revM11 predicts that ordered MgMnS1.5Te0.5 in R3m, #160 has a largest on-site spin moment of 4.543 μ_B.

PBEsol+SOC predicts that CmO2 in Fm-3m (-1.5% biaxial strain in the (111) plane) has a largest on-site spin moment of 5.622 μ_B and a maximum absolute site-resolved orbital moment m_orb of 0.683 μ_B.

WC predicts that Ba2LuRuO6 in Fm-3m, #225 has a largest on-site spin moment of 1.666 μ_B. When it is measured, the ordered moment is 2.06 μB (powder, for Ru, neutron diffraction).

r²SCAN gives KAgCrO3 in Cmcm, #63 a largest on-site spin moment of 2.080 μ_B.

TASK gives Li2InNiF8 in Cmmm, #65 (at a pressure of 9 GPa) a largest on-site spin moment of 2.215 μ_B.

LDA gives ordered Mg0.5Hg0.5MnTe2 in R3m, #160 (remark: not the ground state) a largest on-site spin moment of 4.714 μ_B.

rev-vdW-DF2+U predicts that C10H22MnN4O16P4 in P-1, #2 (at a pressure of 7.5 GPa) has a largest on-site spin moment of 4.645 μ_B.

HSE06 gives K2NiF4-type Sr2VO4 (-0.75% biaxial strain parallel to (001)) a largest on-site spin moment of 1.035 μ_B.

HSE06 gives manganese ditelluride in P6_3mc, #186 (using the TiTe2 cell parameters) a largest on-site spin moment of 3.949 μ_B. As measured, unstrained MnTe2 (cubic, Pa-3) has an ordered moment of 5 μB (for Mn, 4.2 K).

r2SCAN+D4 gives C12H12Br2Cl2CuN2 in P-1 (-1.5% biaxial strain in the (001) plane) a largest on-site spin moment of 0.547 μ_B.

TPSSh predicts that Ba2UMnO6 in Fm-3m, #225 has a largest on-site spin moment of 4.344 μ_B.

PBEsol predicts that Li2NiBr5 in Cm, #8 (+0.8% biaxial strain parallel to (010)) has a largest on-site spin moment of 0.293 μ_B, a strain energy of 0.191 meV per atom and an average in-plane stress (tensile positive) of 0.174 GPa.